Relaxed structures from a DFT study of β-Ga2O3 (C2/m) with Y on 8.33% of the Ga sites (3.2×10²¹ cm⁻³); periodic array of neutral dopants, site beside 6 O, at the undoped r2SCAN lattice

They can include metastable forms, forms that only their symmetry keeps from distorting, and reference structures, such as a clean host or a free molecule. Many lattices were held, and may come from another functional.

A doped cell (11 Ga, 18 O and 1 Y atoms), relaxed in r2SCAN on the undoped crystal's lattice:
30
Lattice="-1.3886 0 5.6408 6.1282 4.5596 0.0024 -6.1282 4.5596 -0.0024" pbc="T T T"
O 1.931 3.04 0.307
O -4.086 4.547 0.304
O 2.042 6.092 0.306
Ga -2.196 1.569 1.02
Ga -2.196 4.511 1.02
Y -2.18 7.599 1.306
O -0.05 7.599 1.307
O -0.293 1.481 1.412
O -0.293 4.598 1.412
Ga 0.641 3.04 1.653
Ga -5.296 4.592 1.69
Ga 0.832 6.047 1.693
O -2.567 3.04 2.192
O 3.388 4.834 2.336
O -2.74 5.805 2.334
O 1.235 3.04 3.411
O -4.985 4.547 3.472
O 1.143 6.092 3.475
Ga -2.088 3.04 3.959
Ga 4.014 4.645 4.043
Ga -2.114 5.994 4.041
O -1.183 7.599 4.044
O -1.065 1.551 4.288
O -1.065 4.528 4.288
Ga 0.827 1.529 4.592
Ga 0.827 4.551 4.592
Ga 0.758 7.599 4.593
O -3.404 3.04 5.279
O 2.691 4.644 5.306
O -3.437 5.995 5.304
